First-principles data

Task: estimate the r2SCAN result for trigonal Nd3Ga5SiO14 [P3] (remark: without LO-TO splitting).
Answer: maximum zone-center phonon frequency (no LO-TO splitting) 959 cm⁻¹

Q: What does r2SCAN+U give for triclinic Cu4Mg2V6O21 [P1] (remark: without LO-TO splitting)?
A: The maximum zone-center phonon frequency (no LO-TO splitting) is 996 cm⁻¹.

Task: estimate the r2SCANh result for tetragonal Ba2HfO4 [I4/mmm] (remark: without LO-TO splitting).
Answer: maximum zone-center phonon frequency (no LO-TO splitting) 552 cm⁻¹

Task: estimate the r2SCAN result for tetragonal TiGeO4 [I4_1md] (remark: without LO-TO splitting).
Answer: maximum zone-center phonon frequency (no LO-TO splitting) 831 cm⁻¹

Q: What does r2SCAN+rVV10 give for orthorhombic SrAu2SiSe4 [C222_1] (remark: without LO-TO splitting)?
A: The maximum zone-center phonon frequency (no LO-TO splitting) is 408 cm⁻¹.

Task: estimate the HSE06 result for monoclinic Mg4Nb2O9 [P2_1/c] (remark: without LO-TO splitting).
Answer: maximum zone-center phonon frequency (no LO-TO splitting) 836 cm⁻¹

Task: estimate the r2SCAN result for tetragonal Ba3In2O6 [I4/mmm] (remark: without LO-TO splitting).
Answer: maximum zone-center phonon frequency (no LO-TO splitting) 566 cm⁻¹

Q: What does r2SCANh give for monoclinic BiScO4 [P2/c] (remark: without LO-TO splitting)?
A: The maximum zone-center phonon frequency (no LO-TO splitting) is 697 cm⁻¹.

Q: What does r2SCANh give for monoclinic disodium hexatitanate [C2/m] (remark: without LO-TO splitting)?
A: The maximum zone-center phonon frequency (no LO-TO splitting) is 977 cm⁻¹.

Q: What does r2SCAN give for monoclinic Cd3Se2S [Cc] (remark: without LO-TO splitting)?
A: The maximum zone-center phonon frequency (no LO-TO splitting) is 272 cm⁻¹.

In the lab, GeO2 (P42/mnm) shows a highest zone-centre phonon of 870 cm⁻¹ (rutile, B2g Raman).
Q: What does r2SCAN give for rutile GeO2 [P42/mnm] (remark: without LO-TO splitting)?
A: The maximum zone-center phonon frequency (no LO-TO splitting) is 849 cm⁻¹.

In the lab, CdCO3 (R-3c) shows a highest zone-centre phonon of 1393 cm⁻¹ (powder, Raman at ambient conditions).
Task: estimate the r2SCAN result for calcite-type cadmium(II) carbonate (remark: without LO-TO splitting).
Answer: maximum zone-center phonon frequency (no LO-TO splitting) 1404 cm⁻¹

Q: What does r2SCAN+rVV10 give for monoclinic Pb2Ti3O8 [C2/m] (remark: without LO-TO splitting)?
A: The maximum zone-center phonon frequency (no LO-TO splitting) is 684 cm⁻¹.

Q: What does r2SCAN0 give for cubic Y3InO6 [Ia-3] (remark: without LO-TO splitting)?
A: The maximum zone-center phonon frequency (no LO-TO splitting) is 608 cm⁻¹.

Task: estimate the r2SCAN result for MgSb2O4 [P42/mbc] (remark: without LO-TO splitting).
Answer: maximum zone-center phonon frequency (no LO-TO splitting) 751 cm⁻¹

Experimentally, SrO2 (I4/mmm) has a highest zone-centre phonon of 865 cm⁻¹ (powder, Raman).
Q: What does r2SCANh give for SrO2 [I4/mmm] (remark: without LO-TO splitting)?
A: The maximum zone-center phonon frequency (no LO-TO splitting) is 958 cm⁻¹.

Experimentally, ZrO2 (monoclinic, P21/c) has a highest zone-centre phonon of 757 cm⁻¹ (highest Raman-active mode, Raman spectroscopy).
Q: What does HSE06 give for ZrO2 [C2/m] (remark: without LO-TO splitting)?
A: The maximum zone-center phonon frequency (no LO-TO splitting) is 822 cm⁻¹.

Task: estimate the r2SCAN result for tetragonal Na2CdGeO4 [I-4] (remark: without LO-TO splitting).
Answer: maximum zone-center phonon frequency (no LO-TO splitting) 740 cm⁻¹

Task: estimate the r2SCAN+rVV10 result for HgIn2Se4 [I-4] (remark: without LO-TO splitting).
Answer: maximum zone-center phonon frequency (no LO-TO splitting) 220 cm⁻¹

Task: estimate the r2SCANh result for triclinic Lu4As2O9 [P1] (remark: without LO-TO splitting).
Answer: maximum zone-center phonon frequency (no LO-TO splitting) 771 cm⁻¹

Task: estimate the HSEsol result for monoclinic Zn3PBr3 [Pm] (remark: without LO-TO splitting).
Answer: maximum zone-center phonon frequency (no LO-TO splitting) 409 cm⁻¹

Task: estimate the r2SCAN result for perovskite yttrium orthoscandate (remark: without LO-TO splitting).
Answer: maximum zone-center phonon frequency (no LO-TO splitting) 667 cm⁻¹

Task: estimate the r2SCAN0 result for trigonal Ca2MgO3 [P-3m1] (remark: without LO-TO splitting).
Answer: maximum zone-center phonon frequency (no LO-TO splitting) 590 cm⁻¹

Q: What does PBE0 give for orthorhombic RaSrDy4O8 [Pmc2_1] (remark: without LO-TO splitting)?
A: The maximum zone-center phonon frequency (no LO-TO splitting) is 626 cm⁻¹.

Q: What does HSE06 give for kesterite Ag2ZnGeS4 [I-4] (remark: without LO-TO splitting)?
A: The maximum zone-center phonon frequency (no LO-TO splitting) is 381 cm⁻¹.

Q: What does r2SCAN+rVV10 give for cubic K4GeSe4 [P-43n] (remark: without LO-TO splitting)?
A: The maximum zone-center phonon frequency (no LO-TO splitting) is 290 cm⁻¹.

Task: estimate the r2SCAN result for tetragonal MgMnTe2 [P-4m2] (remark: without LO-TO splitting).
Answer: maximum zone-center phonon frequency (no LO-TO splitting) 262 cm⁻¹

Q: What does r2SCAN+rVV10 give for tetragonal YAgTe2 [P-42_1m] (remark: without LO-TO splitting)?
A: The maximum zone-center phonon frequency (no LO-TO splitting) is 165 cm⁻¹.

Q: What does r2SCAN give for spinel ZnSc2O4 (remark: without LO-TO splitting)?
A: The maximum zone-center phonon frequency (no LO-TO splitting) is 633 cm⁻¹.

Q: What does r2SCANh give for hexagonal Zn2Zr3O8 [P6_3mc] (remark: without LO-TO splitting)?
A: The maximum zone-center phonon frequency (no LO-TO splitting) is 682 cm⁻¹.

Task: estimate the r2SCANh result for triclinic BiZrO4 [P-1] (remark: without LO-TO splitting).
Answer: maximum zone-center phonon frequency (no LO-TO splitting) 735 cm⁻¹

Task: estimate the r2SCAN result for orthorhombic Ba2Lu2O5 [Ima2] (remark: without LO-TO splitting).
Answer: maximum zone-center phonon frequency (no LO-TO splitting) 654 cm⁻¹